First-principles data

r²SCAN+U predicts that Gd2Cr2O7 [I41/a] has a B_0 of 205 GPa.
PBEsol gives CoZr₃C₃ [Pmmm] a B_0 of 212 GPa.
r²SCAN predicts that ZnO [Cmmm] has a B_0 of 167 GPa. Measurements on ZnO (P63mc) find a bulk modulus of 143 GPa.
r²SCAN predicts that PbGeO₄ [P2/c] has a B_0 of 178 GPa.